| formula | space group | method | energy of formation [eV per atom] | lab value |
|---|---|---|---|---|
| Mg₂SiO₄ | I4̄2d, no. 122 | SevenNet-0 (machine-learned potential) | -2.81 | Mg2SiO4 (Pnma): formation enthalpy = -2177 kJ/mol (298 K, Kubaschewski's thermochemical tables) |